Simulation summary

r2SCAN+rVV10 gives CaSnCl4 (C2/m) (+1.2% biaxial strain in the (100) plane) an average volume per atom of 29 Å^3/atom. Measurements on C6H18SSi2 (C2/c) at ambient pressure find a volume of 10.43 Å³/atom (100 K, diffraction). PET-MAD-S 1.6+D3(BJ) (machine-learned potential) gives monoclinic C6H18SSi2 (C2/c, #15) (at p = 6 GPa) an average volume per atom of 7 Å^3/atom.